- monoclinic DyAu2Ga in No. 14: DFT (PBE) ρ_calc 12.97 g/cm3, electronic density of states at the Fermi level N(EF) 0.36 per eV per atom
- monoclinic lithium tellurite in No. 9: r2SCANh theoretical band-gap energy 4.46 eV
- AgTaS3 in Cmcm: BEEF-vdW atomic volume 19.3 Å³ per atom [experiment: volume 18.39 Å³/atom (diffraction)]
- orthorhombic Mn2Fe2O5F3 in No. 38, double counting: following, kelvin: 600: PBEsol+DMFT at 600 K, paramagnetic Eg (DMFT, paramagnetic) 1.6 eV, largest long-lived local moment of the paramagnet along a single axis from dynamical mean-field theory 4.7 μ_B, largest DMFT instantaneous local moment m_inst along the spin quantisation axis 4.76 μ_B
- MnWN2 in P63/mmc: r2SCAN meta-GGA shear elastic modulus 137 GPa, tensile modulus 353 GPa
- Ca4VO5 in R-3m: r2SCAN+U+rVV10 atomic volume 12.7 Å³ per atom
- Fe4CoRhPd2 in I4/mmm: r2SCAN meta-GGA ρ_calc 9.38 g/cm3, E_hull (compound itself excluded from the hull) 108 meV/atom, atomisation energy per atom 4.71 eV atom⁻¹, electronic density of states at the Fermi level N(EF) 0.80 per eV per atom
- cubic indium monoantimonide in No. 205: DFT (PBEsol) ρ_calc 6.30 g/cm3, electronic density of states at the Fermi level N(EF) 0.11 per eV per atom [experiment: InSb (cubic, F-43m): density 5.775 g/cm³ (300 K)]
- hexagonal ScNbN2 in No. 194: r2SCAN meta-GGA ρ_calc 6.38 g/cm3, E_hull (compound itself excluded from the hull) -107 meV/atom, atomisation energy per atom 6.88 eV atom⁻¹
- CuW3TeI5 in P-1: r2SCAN+rVV10 ρ_calc 7.62 g/cm3, E_hull (compound itself excluded from the hull) 50 meV/atom, atomisation energy per atom 4.05 eV atom⁻¹
- monoclinic ordered Hf0.75Zr0.25Cl in No. 6: r2SCAN+D4 atomic volume 22.3 Å³ per atom
- Mn2FeCl6 in Pnnm: r2SCAN+U+rVV10 magnetic moment 0.00 Bohr magnetons per atom